Computed values

r²SCAN gives Sr₅Al₆ in #12 (remark: the magnetic order is undecided) a largest local moment of 0.08 μB, a volume magnetization μ_0M of 0.02 T and a magnitude of the spin polarisation P at the Fermi energy of 2 %.
r²SCAN gives Ni₆BeSi in #123 a largest local moment of 0.37 μB, a volume magnetization μ_0M of 0.27 T, a magnitude of the spin polarisation P at the Fermi energy of 54 % and an energy advantage of parallel spin alignment over the best alternative arrangement of 27 meV per magnetic atom.
r²SCAN predicts that K3FeO3 in C2/m has a largest local moment of 3.51 μB, a volume magnetization μ_0M of 0.00 T and an energy advantage of parallel spin alignment over the best alternative arrangement of -93 meV per magnetic atom.
r²SCAN gives Sr2RhC2 in P-3m1 (remark: the magnetic order is undecided) a largest local moment of 0.01 μB, a volume magnetization μ_0M of 0.02 T and a magnitude of the spin polarisation P at the Fermi energy of 18 %.
HSE gives MnTi₂S₆ in #164 (remark: the magnetic order is undecided) a largest local moment of 3.34 μB and a volume magnetization μ_0M of 0.00 T.
r²SCAN+U predicts that Cu₃Zn(P₂O₇)₂ in #1 (remark: the magnetic order is undecided) has a largest local moment of 0.76 μB, a volume magnetization μ_0M of 0.05 T and an energy advantage of parallel spin alignment over the best alternative arrangement of -8 meV per magnetic atom.
r²SCAN+U gives Fe₁₃O₁₅ in #2 a largest local moment of 3.95 μB, a volume magnetization μ_0M of 0.00 T and an energy advantage of parallel spin alignment over the best alternative arrangement of -65 meV per magnetic atom.
GGA-PBEsol predicts that RbW₂O₆ in #227 has a largest local moment of 0.20 μB, a volume magnetization μ_0M of 0.08 T, a magnitude of the spin polarisation P at the Fermi energy of 91 % and an energy advantage of parallel spin alignment over the best alternative arrangement of 13 meV per magnetic atom.
r²SCAN+U gives In₃CrO₆ in #206 a largest local moment of 2.51 μB, a volume magnetization μ_0M of 0.00 T and an energy advantage of parallel spin alignment over the best alternative arrangement of -2 meV per magnetic atom.
r²SCAN gives Fe₃P in #82 a largest local moment of 2.66 μB, a volume magnetization μ_0M of 1.79 T, a magnitude of the spin polarisation P at the Fermi energy of 36 % and an energy advantage of parallel spin alignment over the best alternative arrangement of 49 meV per magnetic atom. As measured, it has an ordered moment of 1.25 μB (for Fe, neutron diffraction) and a saturation magnetisation of 1.19 T (tetragonal, 293 K).
r²SCAN+U gives Hg₂NiTeO₆ in #148 a largest local moment of 1.73 μB, a volume magnetization μ_0M of 0.00 T and an energy advantage of parallel spin alignment over the best alternative arrangement of -7 meV per magnetic atom.
r²SCAN gives Pr7Hg3 in P63mc (remark: 4f moments left out) a largest local moment of 0.38 μB, a volume magnetization μ_0M of 0.00 T, a magnitude of the spin polarisation P at the Fermi energy of 0.00 % and an energy advantage of parallel spin alignment over the best alternative arrangement of -117 meV per magnetic atom.
r²SCAN predicts that Ca2ScMn6Si6 in I4/mmm has a largest local moment of 3.40 μB, a volume magnetization μ_0M of 0.00 T, a magnitude of the spin polarisation P at the Fermi energy of 0.00 % and an energy advantage of parallel spin alignment over the best alternative arrangement of -90 meV per magnetic atom.
r²SCAN+U predicts that Ba₂Mn₂O₅ in #40 has a largest local moment of 3.16 μB, a volume magnetization μ_0M of 0.00 T and an energy advantage of parallel spin alignment over the best alternative arrangement of -86 meV per magnetic atom.
r²SCAN+rVV10 gives NiAu₃ in #123 a largest local moment of 0.54 μB, a volume magnetization μ_0M of 0.00 T, a magnitude of the spin polarisation P at the Fermi energy of 0.00 % and an energy advantage of parallel spin alignment over the best alternative arrangement of -14 meV per magnetic atom.
r²SCAN predicts that TbFe₆Ga₆ in #71 (remark: 4f moments left out) has a largest local moment of 2.46 μB, a volume magnetization μ_0M of 0.83 T, a magnitude of the spin polarisation P at the Fermi energy of 45 % and an energy advantage of parallel spin alignment over the best alternative arrangement of 8 meV per magnetic atom.
r²SCAN gives TbScGe in #139 (remark: 4f moments left out) a largest local moment of 0.26 μB, a volume magnetization μ_0M of 0.15 T, a magnitude of the spin polarisation P at the Fermi energy of 49 % and an energy advantage of parallel spin alignment over the best alternative arrangement of 13 meV per magnetic atom.
r²SCAN+rVV10 gives Ba3Rh2In2 in C2/m (remark: the magnetic order is undecided) a largest local moment of 0.06 μB, a volume magnetization μ_0M of 0.03 T and a magnitude of the spin polarisation P at the Fermi energy of 2 %.
r²SCAN+U gives Ni3O4 in Cmmm a largest local moment of 1.66 μB, a volume magnetization μ_0M of 0.00 T and an energy advantage of parallel spin alignment over the best alternative arrangement of -105 meV per magnetic atom.
r²SCAN predicts that Co3V2O8 in Cmce has a largest local moment of 2.52 μB, a volume magnetization μ_0M of 0.00 T and an energy advantage of parallel spin alignment over the best alternative arrangement of -39 meV per magnetic atom.
r²SCAN gives Tb₇NiI₁₂ in #148 (remark: 4f moments left out; the magnetic order is undecided) a largest local moment of 0.23 μB, a volume magnetization μ_0M of 0.00 T and an energy advantage of parallel spin alignment over the best alternative arrangement of -1 meV per magnetic atom.
r²SCAN predicts that Co₇Pd₆ in #166 has a largest local moment of 2.13 μB, a volume magnetization μ_0M of 1.08 T and a magnitude of the spin polarisation P at the Fermi energy of 67 %.
r²SCAN gives MgMoF₆ in #148 (remark: the magnetic order is undecided) a largest local moment of 1.10 μB, a volume magnetization μ_0M of 0.22 T and an energy advantage of parallel spin alignment over the best alternative arrangement of 1 meV per magnetic atom.
r²SCAN predicts that Sc₅SiTe₄ in #87 (remark: the magnetic order is undecided) has a largest local moment of 0.11 μB, a volume magnetization μ_0M of 0.03 T, a magnitude of the spin polarisation P at the Fermi energy of 7 % and an energy advantage of parallel spin alignment over the best alternative arrangement of 4 meV per magnetic atom.